{"compound": "Ti2TaC3", "space_group": "Immm", "method": "rMS-RPBEl", "cell volume per atom [Å³ per atom]": 11}
{"compound": "tetragonal TaFePtPd", "space_group": "I-4m2, No. 119", "system": "+2% biaxial strain in the (001) plane", "method": "DFT-LDA", "cell volume per atom [Å³ per atom]": 14}
{"compound": "tetragonal Co4PtAl5", "space_group": "P4/mmm, No. 123", "method": "DFT (PBEsol)", "cell volume per atom [Å³ per atom]": 12}
{"compound": "rhombohedral B4PBiSb2", "space_group": "R3m, No. 160", "method": "PET-OMAD-S (machine-learned potential)", "cell volume per atom [Å³ per atom]": 17}
{"compound": "tetragonal AgAuAl2", "space_group": "P4mm, No. 99", "method": "GAM", "remark": "doubtful: it relaxed to a cell whose proportions differ from the given one's by over 8%", "cell volume per atom [Å³ per atom]": 17}
{"compound": "orthorhombic W2TaAl3", "space_group": "Cmmm, No. 65", "method": "OFR2", "cell volume per atom [Å³ per atom]": 15}
{"compound": "Zr5Ru3", "space_group": "P4/mmm", "system": "-1.5% uniaxial strain along [110]", "method": "hybrid DFT (HSE06)", "cell volume per atom [Å³ per atom]": 18}
{"compound": "tetragonal W2MoPt", "space_group": "P4/mmm, No. 123", "method": "DFT (PBEsol)", "cell volume per atom [Å³ per atom]": 15}
{"compound": "trigonal BaV2F6", "space_group": "P-31m, No. 162", "method": "DFT (PBEsol)", "remark": "not the ground state", "cell volume per atom [Å³ per atom]": 16}
{"compound": "rhombohedral lanthanum gallate", "method": "MACE-MPA-0 (machine-learned potential)", "cell volume per atom [Å³ per atom]": 12, "experimental value": "volume 11.91 Å³/atom (diffraction)"}
{"compound": "tetragonal BaScSb", "space_group": "P4/nmm, No. 129", "method": "PET-OMat-S (machine-learned potential)", "cell volume per atom [Å³ per atom]": 34}
{"compound": "tetragonal In4N2PAs", "space_group": "I-4, No. 82", "method": "DFT (PBEsol)", "cell volume per atom [Å³ per atom]": 20}
{"compound": "orthorhombic tungsten monoboride", "system": "-1.2% uniaxial strain along [010]", "method": "hybrid DFT (HSE06)", "cell volume per atom [Å³ per atom]": 10, "experimental value": "unstrained WB (I41/amd): volume 10.27 Å³/atom (diffraction)"}
{"compound": "tetragonal CaPt3Si", "space_group": "I4mm, No. 107", "method": "mBEEF", "cell volume per atom [Å³ per atom]": 17}
{"compound": "trigonal Zr3GeSn2", "space_group": "P3m1, No. 156", "method": "HSE03", "cell volume per atom [Å³ per atom]": 25}
{"compound": "trigonal ScInAlN3", "space_group": "P3m1, No. 156", "method": "PET-OMat-S (machine-learned potential)", "cell volume per atom [Å³ per atom]": 11}